LAK gives tetragonal iron gallium germanide Fe₆GaGe [P4/mmm] a density of states within about 0.2 eV of the Fermi level of 0.400 states/eV per atom, a spin polarisation near the Fermi level of -5.82 % and a largest spin moment on one atom of 2.744 μB. DFT-r2SCAN predicts that cubic BaCaTaNbO₆ [F4̄3m] (+3% uniaxial strain parallel to [001]) has a density of states within about 0.2 eV of the Fermi level of 0.269 states/eV per atom, an energy relative to the unstrained cell of 10.70 meV/atom and a uniaxial stress, positive in tension of 8.294 GPa. DFT-r2SCAN predicts that rhombohedral Ti₂Mo₂C₃N [R3̄m] has a density of states within about 0.2 eV of the Fermi level of 0.309 states/eV per atom. DFT-HSE06 predicts that trigonal Sn₃S₂Te₄ [P3m1] has a density of states within about 0.2 eV of the Fermi level of 0.122 states/eV per atom. DFT-r2SCAN gives YbCu2 [Fd-3m] (remark: doubtful: two programs disagree under PBEsol) a density of states within about 0.2 eV of the Fermi level of 0.671 states/eV per atom. rev-vdW-DF2 predicts that TaHf2S4Se2 [P3m1] has a density of states within about 0.2 eV of the Fermi level of 0.376 states/eV per atom. DFT-HSE06 gives hexagonal plutonium ruthenium boride PuRu₃B₂ [P6/mmm] a density of states within about 0.2 eV of the Fermi level of 0.601 states/eV per atom, a spin polarisation near the Fermi level of 57.15 % and a largest spin moment on one atom of 4.729 μB. DFT-r2SCAN gives trigonal molybdenum platinum silicide MoPt₃Si₅ [P3m1] a density of states within about 0.2 eV of the Fermi level of 0.443 states/eV per atom, a shear modulus (Hill average) of 34.91 GPa, a Young's modulus (Hill average) of 98.11 GPa, an elastic constant C11 of 215.1 GPa, an elastic constant C12 of 151.0 GPa and an elastic constant C13 of 140.6 GPa. vdW-DF predicts that trigonal intermetallic W₂Ru [P3̄m1] has a density of states within about 0.2 eV of the Fermi level of 1.080 states/eV per atom. OFR2 gives Ni2CoTaO6 [R3] a density of states within about 0.2 eV of the Fermi level of 0.497 states/eV per atom, a spin polarisation near the Fermi level of -64.38 % and a largest spin moment on one atom of 2.751 μB. As measured, CoNi (alloy, Fm-3m) has an ordered moment of 1.8 μB (for Co, neutron diffuse scattering). PBEsol+SOC predicts that monoclinic intermetallic CoNi [C2/m] has a density of states within about 0.2 eV of the Fermi level of 1.112 states/eV per atom, a largest spin moment on one atom of 1.678 μB and a largest orbital moment on one atom, in size of 0.071 μB. DFT-PBEsol predicts that monoclinic Sn₂SiGe₅C₂ [Cm] (under biaxial strain of -1% in the (001) plane) has a density of states within about 0.2 eV of the Fermi level of 0.124 states/eV per atom, an energy relative to the unstrained cell of 1.822 meV/atom and a mean in-plane stress, positive in tension of -1.297 GPa. DFT-HSE06 gives IrAg2CuAl4 [P3m1] (+1.5% biaxial strain in the (0001) plane, other dimensions held) a density of states within about 0.2 eV of the Fermi level of 0.193 states/eV per atom. N12 gives monoclinic copper lithium molybdenum oxide Cu₂Li₂MoO₄ [C2/m] (remark: doubtful) a density of states within about 0.2 eV of the Fermi level of 0.340 states/eV per atom. WC predicts that B2 CoGa (at 5 GPa) has a density of states within about 0.2 eV of the Fermi level of 0.690 states/eV per atom and a mean Fermi velocity of 2.662 10⁵ m/s. DFT-PBEsol predicts that rhombohedral lutetium iron oxide LuFe₂O₄ [R3̄m] has a density of states within about 0.2 eV of the Fermi level of 0.506 states/eV per atom, a spin polarisation near the Fermi level of -91.67 % and a largest spin moment on one atom of 3.502 μB. DFT (LDA) gives tetragonal intermetallic CoNi₄ [I4/mmm] a density of states within about 0.2 eV of the Fermi level of 1.301 states/eV per atom, a spin polarisation near the Fermi level of -73.50 %, a largest spin moment on one atom of 1.621 μB and an orbital moment of the most magnetic element of 0.077 μB. DFT-PBEsol predicts that trigonal Pr₂O₂S [P3̄m1] (under biaxial strain of +1.5% in the (112̄0) plane, other dimensions fixed) has a density of states within about 0.2 eV of the Fermi level of 2.397 states/eV per atom, a spin polarisation near the Fermi level of 100 %, a largest spin moment on one atom of 1.861 μB, an energy relative to the unstrained cell of 2.678 meV/atom and a mean in-plane stress, positive in tension of 3.145 GPa. DFT-r2SCAN predicts that MgPd5AlGa [I4mm] has a density of states within about 0.2 eV of the Fermi level of 0.330 states/eV per atom. HSE03 predicts that hexagonal tungsten nitride WN [P6₃mc] has a density of states within about 0.2 eV of the Fermi level of 0.587 states/eV per atom and a mean Fermi velocity of 4.882 10⁵ m/s. PBEsol+SOC predicts that rhombohedral LaInTeSe [R3m] (lattice parameters set to SmInTeSe values) has a density of states within about 0.2 eV of the Fermi level of 0.083 states/eV per atom. WC gives monoclinic WNb₂Ge₂Si₄ [C2/m] a density of states within about 0.2 eV of the Fermi level of 0.275 states/eV per atom. DFT-r2SCAN predicts that rhombohedral Sc₂YB₂N₅ [R3m] (at 1.5 GPa) has a density of states within about 0.2 eV of the Fermi level of 0.440 states/eV per atom. WC predicts that cubic tantalum niobium boride TaNb₃B₄ [Pm3̄m] has a density of states within about 0.2 eV of the Fermi level of 0.218 states/eV per atom.